Simulation summary

OsGe (P213), same cell size and shape as OsSi
functional: LMBJ
calculated band gap: 0.44 eV

Bi3SbS3Te3 (Pm)
functional: ωB97X
calculated band gap: 4.73 eV

Ba3Eu3Ca2Mg4 (I4/mmm)
functional: HSE06 hybrid DFT
remark: not the ground state
calculated band gap: 0.00 eV

LaPdInGa2 (I-4m2), same cell size and shape as LaPdHgGa2
functional: HSE06 hybrid DFT
calculated band gap: 0.00 eV

GaAl4P5 (R3m), same cell size and shape as GaAl4As5
functional: r²SCAN+D3(BJ)
calculated band gap: 2.01 eV

Ba2CrTaO6 (Fm-3m)
functional: PBEsol+DMFT
remark: not the ground state
calculated band gap: 2.95 eV

spinel CdAl2O4
functional: GW (G0W0 from HSE06)
calculated band gap: 5.34 eV

Mg3ZnO4 (P-6m2), +1% uniaxial strain along [11-20]
functional: vdW-DF-cx
calculated band gap: 2.33 eV

La3Al (Pm-3m)
functional: HSE12s
calculated band gap: 0.00 eV
measured: band gap 0 eV (a metal, no gap)

PtCdAgZn (P4mm), on the lattice of PtAuAgZn
functional: HSE06 hybrid DFT
calculated band gap: 0.00 eV

Sr4Bi2O (I4mm)
functional: HSE12
calculated band gap: 1.70 eV

Sc3InN4 (P4/mmm), [001] axis strained by +1.5%, remaining dimensions unchanged
functional: HSEsol
calculated band gap: 1.32 eV

In3GaP3Sb (R3m)
functional: HISS
calculated band gap: 1.16 eV

MnC2 (P6/mmm), on the lattice of MnB2
functional: DFT (PBEsol)
calculated band gap: 0.00 eV

In2SnTeO8 (Cmmm), at 4 GPa
functional: mBJ
calculated band gap: 2.84 eV

WSn2S2Se4 (P3m1)
functional: HSE06 hybrid DFT
calculated band gap: 0.00 eV

Ta6WPt (I4/mmm)
functional: optB88-vdW
calculated band gap: 0.00 eV

Th3N4 (R-3m)
functional: HSE06 hybrid DFT
calculated band gap: 2.33 eV
measured: band gap 1.7 eV

CsRbTe (F-43m)
functional: RS-DDH
calculated band gap: 3.54 eV

SnTaNbO6 (Cm), -1% biaxial strain parallel to (001)
functional: HSE06 hybrid DFT
calculated band gap: 3.40 eV

RhAuAg4 (Pmmm)
functional: HSE06 hybrid DFT
calculated band gap: 0.00 eV

MgHfO3 (Cmcm)
functional: DD-r²SCANH
calculated band gap: 6.16 eV

Na2LaBiS4 (P2/m)
functional: r2SCAN meta-GGA
calculated band gap: 2.21 eV

chalcopyrite MgSiAs2
functional: PBE0
calculated band gap: 2.47 eV
measured: band gap 1.83 eV

MgCd3SeTe3 (Pm), same cell size and shape as MgCd3STe3
functional: TASK
calculated band gap: 2.02 eV

GdPt5Al2 (I4/mmm)
functional: HSEsol
calculated band gap: 0.00 eV

LiTiIrSn (F-43m), same cell size and shape as LiHfIrSn
functional: AM05
calculated band gap: 0.92 eV

NiAuIn (Imma)
functional: HISS+SOC
calculated band gap: 0.00 eV

MgSc2Se4 spinel
functional: GW (G0W0 from r²SCAN)
calculated band gap: 2.59 eV
measured: optical gap 2.3 eV (a weak edge, below a stronger one near 2.8 eV, at 295 K, from a Tauc plot of absorption, on a powder)

Ag2Au2TeSe (Cmm2)
functional: M06-SX
calculated band gap: 0.68 eV

TiSi4C5 (Imm2)
functional: HSE06 hybrid DFT
calculated band gap: 2.05 eV

IrSF (P3m1), P = 6 GPa
functional: DD-PBE0
calculated band gap: 1.77 eV